DFT results

Crystal; Space group; System; Theory; Remark; Result; lab value
CsCl-type iron monoaluminide(110); -; 6.1 Å thick; DFT-PBE; -; "average nearest-neighbour interatomic distance 2.480 Å; separation of the film's two opposite outermost atomic planes 4.306 Å; closest atom–atom distance 2.467 Å"; -
Mg2SSe; P-4m2; I substituting for Se, 1 in 8; PET-OMat-S (machine-learned potential); -; ΔE_sub 1.45 eV; -
tetragonal scheelite bismuth vanadate(001); -; 11.6 Å thick; PBE+U; -; conduction band minimum below the vacuum level 4.72 eV; -
SnS (tin monosulfide); Pnma; (110) slab, 9.4 Å thick; DFT-PBEsol; -; conduction band minimum below the vacuum level 4.36 eV; SnS (Pnma): electron affinity = 3.65 eV (single crystal, 300 K, XPS and IPES)
PbGeO₂; Pc; -; DFT (LDA); doubtful: it includes the strain energy of another functional's geometry; formation enthalpy -1.39 eV per atom; -
AlCu(112̄0); P6̄m2; 13.8 Å thick; DFT (LDA); doubtful: it includes the strain energy of another functional's geometry; surface formation energy 1.25 J/m^2; -
Bi₂Se₂S; Pnma; -; DFT-PBEsol; -; mean atomic volume 26.7 Å³ per atom; -
ThSb2; Cmme; Sn substituting for Sb (5-fold site), under +1.5% of biaxial strain in the (110) plane, 1 in 16; DFT-PBEsol; -; ΔE_sub 1.06 eV; -
In₂AlSb₃(112̄0); P3m1; 9.1 Å thick; PBE0@PBE; -; computed bandgap energy 1.91 eV; -
Ga₃Te₂Se; -; Sb-on-Te substitution (SbTe) (site 4 of 4) in a sheet, substitution level 1/12; DFT-PBEsol; doubtful; "total magnetic moment per cell 0.500 μB; max. atomic spin moment ms 0.063 μB"; -
CuPt-ordered InGaAs₂(112̄0); -; 6.2 Å thick; hybrid DFT (HSE06); -; computed bandgap energy 0.85 eV; Ga0.5In0.5As (alloy, F-43m): band gap = 0.72 eV (polycrystal, 300 K, direct, n = 5e16 to 2.5e18 cm-3, photoconductivity)
marcasite iron ditelluride(001); -; 9.7 Å thick; DFT-PBE; doubtful; work function φ 4.78 eV; -
In₂TeSe; -; P-on-Te substitution (PTe) in a sheet, doped with 25% phosphorus; DFT-PBE; -; "total magnetic moment per cell 1 μB; max. atomic spin moment ms 0.159 μB"; -
SnGeO₄(010); Cmmm; 13.1 Å thick; PET-OMat-S (machine-learned potential); -; surface formation energy 0.94 J/m^2; -
ilmenite-type LiNbO3; R-3; (10-11) surface, 17.3 Å film; HSE06@PBE; -; conduction band minimum below the vacuum level 3.01 eV; LiNbO3 (R3c): electron affinity = 1.5 eV
PdNiSi₂(010); Pmc2₁; 11.7 Å thick; PET-OMat-S (machine-learned potential); -; surface formation energy 1.52 J/m^2; -
Hf₂Zr₂C₃N; R3̄m; -; DFT-PBEsol; -; density of electronic states g(E) within roughly 0.4 eV on either side of the Fermi level 0.169 states/eV per atom; -
Pd₂SiGe; Pmc2₁; -; AM05; -; density of electronic states g(E) within roughly 0.4 eV on either side of the Fermi level 0.265 states/eV per atom; -
ScGaN₂(100); Pmn2₁; 6.7 Å thick; DFT-PBEsol; -; computed smallest valence-to-conduction band gap at the same k-point 2.412 eV; -
LaPtNiSi2; I4mm; (100) surface, 8.3 Å film; WC; doubtful: it includes the strain energy of another functional's geometry; surface formation energy 1.55 J/m^2; -
La2Al3In; Pmm2; Zn substituting for Al (next to 2 Al and 1 In), 4.17% Zn; DFT-PBEsol; -; density of electronic states g(E) within roughly 0.4 eV on either side of the Fermi level 0.578 states/eV per atom; -
Si₃N₄ (silicon nitride); -; thin (0001)-oriented layer, ca. 7 Å thick, outermost nitrogen exchanged for antimony; HSE06@PBE; -; ionization potential (IP) 5.71 eV; -
CdAs(001); Pbca; 8.0 Å thick; DFT (LDA); -; surface formation energy 0.54 J/m^2; -
Au (gold); -; -; RPBE; -; "ν (Hill average) 0.411; polycrystalline longitudinal sound velocity 2.956 km s⁻¹; isotropic aggregate VS 1.146 km s⁻¹; elastic Debye temperature θD 145.6 K"; Poisson's ratio = 0.42 (fcc), longitudinal speed of sound = 3.24 km/s (approximate), transverse speed of sound = 1.2 km/s (polycrystal, 295 K), Debye temperature = 165 K (fcc)